Task: estimate the r2SCAN result for Ge2Si [P3m1, no. 156] (uniaxial strain ε = -1% along [11-20]).
Answer: cell volume per atom 21.6 Å³ per atom

Q: What does PBEsol give for Sn2PbSi [Pmm2, no. 25] (uniaxial strain ε = +2.25% along [010])?
A: The cell volume per atom is 32.4 Å³ per atom.

Task: estimate the rVV10 result for AlB5N6 [P-6m2, no. 187].
Answer: cell volume per atom 10.1 Å³ per atom

Q: What does PBE give for gallium vanadate [I-4m2, no. 119]?
A: The cell volume per atom is 11.3 Å³ per atom.

Q: What does PBEsol give for Sc5C3N [P6_3mc, no. 186]?
A: The cell volume per atom is 15.2 Å³ per atom.

Q: What does PBE give for Hg2PbP2 [Cmcm, no. 63]?
A: The cell volume per atom is 23.7 Å³ per atom.

Task: estimate the PET-OMat-S (machine-learned potential) result for Al3BP4 [Cm].
Answer: cell volume per atom 18.4 Å³ per atom

Task: estimate the PBE result for TiWO5 [I4mm, no. 107].
Answer: cell volume per atom 17.7 Å³ per atom

Task: estimate the PBEsol result for GeSi7C7Sn [P3m1, no. 156] (uniaxial strain ε = +0.5% along [0001]).
Answer: cell volume per atom 12.0 Å³ per atom

Q: What does PBEsol give for CsCl-type PdAl (-1% equibiaxial strain in (110))?
A: The cell volume per atom is 14.0 Å³ per atom.

Task: estimate the PBE+U result for K2NiGeO4 [Pc, no. 7].
Answer: cell volume per atom 15.9 Å³ per atom

Q: What does r2SCAN give for Ti5NbO10 [Amm2, no. 38]?
A: The cell volume per atom is 11.7 Å³ per atom.

Q: What does MACE-MPA-0 (machine-learned potential) give for SbAlPAs [P3m1] (remark: doubtful: it relaxed to a cell whose proportions differ from the given one's by over 8%)?
A: The cell volume per atom is 30.1 Å³ per atom.

Task: estimate the PBEsol result for CaCu2Si2 [I4/mmm, no. 139].
Answer: cell volume per atom 15.8 Å³ per atom
When it is measured, the volume is 16.32 Å³/atom (diffraction).

Task: estimate the PBE result for Fe4CoNi [Amm2].
Answer: cell volume per atom 11.6 Å³ per atom

Q: What does PBEsol give for Ti3GeO8 [Pm, no. 6] (uniaxial strain ε = -1% along [010])?
A: The cell volume per atom is 15.8 Å³ per atom.

Q: What does MACE-MPA-0 (machine-learned potential) give for Sr2TiNbO6 [P4/mmm, no. 123]?
A: The cell volume per atom is 13.0 Å³ per atom.

Q: What does r2SCAN give for SiSn [C222]?
A: The cell volume per atom is 21.6 Å³ per atom.

Q: What does PBEsol give for CeMg [Pm-3m] (+0.8% uniaxial strain along [001])?
A: The cell volume per atom is 26.6 Å³ per atom.
As measured, unstrained CeMg (Pm-3m) has a volume of 29.61 Å³/atom (diffraction).

Q: What does MACE-MPA-0+D3(BJ) (machine-learned potential) give for W4S5Te3 [Cm] (-3.6% biaxial strain in the (100) plane)?
A: The cell volume per atom is 19.2 Å³ per atom.

Task: estimate the SevenNet-l3i5+D3(BJ) (machine-learned potential) result for alpha-quartz-type carbon dioxide (at 5 GPa).
Answer: cell volume per atom 7.3 Å³ per atom
When CO2 (Pa-3) at ambient pressure is measured, the volume is 14.82 Å³/atom (150 K, diffraction).

Task: estimate the LDA result for Hf2Ti2CN3 [R3m, no. 160] (+2% equibiaxial strain in (0001)).
Answer: cell volume per atom 10.6 Å³ per atom

Q: What does RPBE give for CuCdS2 [P-4m2, no. 115] (at 2 GPa)?
A: The cell volume per atom is 21.8 Å³ per atom.

Task: estimate the PBE result for Ti3MoN2 [C222, no. 21].
Answer: cell volume per atom 12.6 Å³ per atom

Q: What does PBE give for BST50 [Fm-3m, no. 225] (-3% equibiaxial strain in (001))?
A: The cell volume per atom is 12.2 Å³ per atom.

Task: estimate the PBE+U result for Ni6WO12 [R-3, no. 148].
Answer: cell volume per atom 10.3 Å³ per atom

Q: What does rev-vdW-DF2 give for GeBi3SbSe7 [P3m1, no. 156]?
A: The cell volume per atom is 27.5 Å³ per atom.

Task: estimate the revTPSS result for NiAs-type zirconium monotelluride.
Answer: cell volume per atom 23.4 Å³ per atom
When it is measured, the volume is 22.49 Å³/atom (diffraction).

Q: What does r2SCAN give for Li2Mn3GaO8 [R-3m, no. 166]?
A: The cell volume per atom is 9.6 Å³ per atom.

Task: estimate the PET-OMat-S (machine-learned potential) result for Y3TaO7 [Cmcm, no. 63] (-2% equibiaxial strain in (001)).
Answer: cell volume per atom 13.1 Å³ per atom
In experiments on unstrained Y3TaO7 (C2221), the volume is 13.17 Å³/atom (diffraction).

Task: estimate the LDA result for rock-salt GaP [Fm-3m].
Answer: cell volume per atom 16.2 Å³ per atom
Measurements on GaP (F-43m) find a volume of 20.24 Å³/atom (diffraction).

Q: What does PBEsol give for BaAg2S2 [P-3m1, no. 164] (-3% equibiaxial strain in (10-10))?
A: The cell volume per atom is 22.3 Å³ per atom.
Experimentally, unstrained BaAg2S2 (P-3m1) has a volume of 23.97 Å³/atom (diffraction).